Computed values

Formula & Symmetry & Case & Method & Remark & E$_{f}$ [eV per atom] & experiment \\
\hline
intermetallic GdNi & #63 & - & r2SCAN meta-GGA & - & -0.3 & formation enthalpy -60.6 kJ/mol, or -0.314 eV/atom (powder, direct synthesis calorimetry) \\
mercury chromium sulfide & #227 & - & PBE0 & - & -0.9 & - \\
mercuric telluride & #216 & - & OFR2 & - & -0.2 & formation enthalpy -33.89 kJ/mol \\
Nd2Ti2O7 & P21 & - & RPBE & - & -3.1 & - \\
α-manganese(II) sulfide & - & - & r2SCAN+rVV10 & - & -1.1 & formation enthalpy -1.11 eV/atom (298 K, thermochemical tables) \\
cubic Laves phase Rh$_{2}$Sm & - & - & DFT-LDA & - & -0.7 & formation enthalpy -196.5 kJ/mol (direct synthesis calorimetry at 1273 K) \\
Ba$_{2}$BiFeS$_{5}$ (barium bismuth iron sulfide) & #62 & - & revPBE & - & -1.2 & - \\
L12 Pt$_{3}$Er & - & - & LAK & - & -1.1 & formation enthalpy -374.4 kJ/mol (powder, direct synthesis calorimetry) \\
Rb$_{3}$Ti$_{3}$O$_{20}$P$_{5}$ & #29 & - & r2SCAN+rVV10 & - & -2.8 & - \\
γ-BWO & - & - & r2SCAN+rVV10 & - & -1.9 & formation enthalpy -1441 kJ/mol, or -1.659 eV/atom (oxide-melt solution calorimetry) \\
alpha-sodium thioantimonate & - & - & BEEF-vdW & - & -0.8 & - \\
Magnéli phase V$_{5}$O$_{9}$ & #2 & - & BEEF-vdW & - & -2.4 & formation enthalpy -3380.4 kJ/mol (298 K) \\
Ba$_{3}$V$_{4}$O$_{13}$ (barium vanadium oxide) & #15 & - & r2SCAN+rVV10 & - & -3.0 & - \\
intermetallic LaTi$_{2}$Al$_{20}$ & #227 & - & revTPSS & - & -0.2 & - \\
orthorhombic ruthenium sesquisilicide & - & - & r2SCAN meta-GGA & - & -0.6 & - \\
EuPd$_{2}$Si$_{2}$ (europium palladium silicide) & #139 & - & HSEsol & - & -0.9 & - \\
cobalt(II) orthosilicate & #62 & - & vdW-DF-cx & - & -1.6 & formation enthalpy -1412 kJ/mol (olivine, 298.15 K) \\
NaYbS$_{2}$ (sodium ytterbium sulfide) & #166 & - & DFT-LDA & - & -1.7 & - \\
slaked lime & #164 & - & r2SCAN meta-GGA & - & -2.0 & formation enthalpy -985.2 kJ/mol (portlandite, 298.15 K) \\
cubic Laves phase Ir$_{2}$Ho & - & - & HSE06+D3 & - & -0.9 & - \\
chromium aluminum carbide MAX phase & #194 & - & BLYP & - & -0.1 & - \\
C15 Ir$_{2}$Nd & - & - & DFT (PBEsol) & - & -0.7 & formation enthalpy -202.8 kJ/mol (powder, direct synthesis calorimetry) \\
tin tetrafluoride & #139 & on the r2SCAN+rVV10 structure & RPA & from white Sn & -2.5 & formation enthalpy -1188 kJ/mol (298.15 K) \\
A15 GaMo$_{3}$ & - & - & revPBE+D3 & - & -0.2 & formation enthalpy -66.4 kJ/mol, or -0.172 eV/atom (powder, high-temperature direct synthesis calorimetry) \\